DFT results

r2SCAN+U gives K5Mo11O31 [Pm] (remark: the magnetic order is undecided) a magnetic moment of 0.1 μB/atom.

HSE predicts that LaNbF8 [Cccm] has a theoretical band gap of 6.2 eV.

HSE gives strontium metatantalate [Pbcn] a magnetic moment of 0.0 μB/atom.

PBEsol+DMFT at 600 K gives iron chloride (Fe2Cl3) [Cm] (double counting: following, kelvin: 600) a magnetic ions' share of the states at the poorer edge of that gap of 0.0 %.

HSE06, on the structure from r2SCAN gives LuHf2TaO8 [Cmc21] an electronic permittivity in HSE06 of 4.28.

GGA-PBEsol gives Ca3Zn5Ge [Ima2] a density of 4.80 g/cm³ and a states at Fermi level of 0.47 per eV per atom.

r2SCAN+U+rVV10 gives spinel cobalt orthogermanate a theoretical least direct gap of 2.36 eV. When it is measured, the band gap is 3.16 eV (diffuse reflectance).

r²SCAN predicts that cadmium iridium oxide (Cd2Ir2O7) [Fd-3m] (remark: the magnetic order is undecided) has a magnetic moment of 0.1 μB/atom.

HSE gives rubidium indium sulfide (Rb3InS3) [C2/m] a theoretical band gap of 3.4 eV.

GGA-PBE gives orthorhombic NiTiSi a shear modulus of 104 GPa and a Young's modulus of 261 GPa.

r²SCAN predicts that yttrium iridium boride (YIr3B2) [P6/mmm] has a shear modulus of 134 GPa and a Young's modulus of 344 GPa.

r2SCAN+rVV10 gives intermetallic KPt4Bi2 [R-3m] a volume of 23 Å³/atom.

r²SCAN predicts that tetragonal thallium monoselenide [I4/mcm] has a density of 8.01 g/cm³, an energy above competing phases of -14 meV/atom and a cohesive energy of 2.68 eV/atom. Experiment gives it a density of 8.2 g/cm³ (tetragonal).

r²SCAN predicts that molybdenum zinc nitride (Mo2ZnN) [P63/mmc] has a volume of 13 Å³/atom.

r²SCAN gives copper hafnium fluoride (Cu2Hf3F15) [P2/m] a largest atomic moment of 0.42 μB, a magnetisation of 0.03 T, a size of the spin polarisation at Fermi level of 100 % and a lead of parallel spins over the best other order of 0.0 meV per magnetic atom.

r2SCAN+U predicts that manganese technetium fluoride (MnTcF6) [Fm-3m] (remark: the magnetic order is undecided) has a magnetic moment of 0.0 μB/atom.

r2SCAN+rVV10 predicts that Cu2WO4 [P2/c] has a formation energy of -1.5 eV/atom.

r2SCAN+rVV10 gives Cu2TaNbSe4 [P3m1] a volume of 19 Å³/atom.

GGA-PBE predicts that hafnium tungsten oxide (HfWO5) [C2/c] has a formation energy of -2.7 eV/atom.

r2SCAN+U+rVV10 gives TiBrCl2 [Cmcm] a largest atomic moment of 0.75 μB, a magnetisation of 0.00 T and a lead of parallel spins over the best other order of -290 meV per magnetic atom.

r2SCAN+D4 predicts that AlPNCl5 [P-1] has a formation energy of -1.3 eV/atom.

r²SCAN predicts that strontium calcium chromium oxide (Sr2CaCr2O5) [Immm] has a magnetic moment of 0.0 μB/atom.

HSE gives magnesium tetrafluoroborate [P-3m1] a theoretical least direct gap of 10.58 eV.

r²SCAN gives Cs3Au3Sb2 [Cmce] a formation energy of -0.6 eV/atom.

HSE gives lithium calcium germanide (Li2CaGe) [Pnnm] a theoretical band gap of 0.3 eV.

r²SCAN gives intermetallic MnFePt2 [P4/mmm] a density of 14.55 g/cm³, an energy above competing phases of 15 meV/atom, a cohesive energy of 5.35 eV/atom and a states at Fermi level of 0.37 per eV per atom.

r2SCAN+rVV10 gives rubidium gold telluride (RbAu4Te2) [P-3m1] a magnetic moment of 0.0 μB/atom.

r²SCAN gives rubidium palladium iodide (Rb2PdI5) [C2/m] a density of 4.36 g/cm³, an energy above competing phases of 9 meV/atom and a cohesive energy of 2.46 eV/atom.

r²SCAN gives technetium aluminum boride (TcAlB) [Cmcm] a theoretical band gap of 0.0 eV.

GGA-PBE predicts that intermetallic La3Al [Cmcm] has a theoretical band gap of 0.0 eV. When La3Al (P63/mmc) is measured, the band gap is 0 eV (a metal, no gap).

r2SCAN+rVV10 predicts that MoFeO4Cl [P4/nmm] has a largest atomic moment of 3.80 μB, a magnetisation of 0.00 T and a lead of parallel spins over the best other order of -46 meV per magnetic atom.

r²SCAN predicts that GaIrO4 [I41md] has a formation energy of -1.4 eV/atom.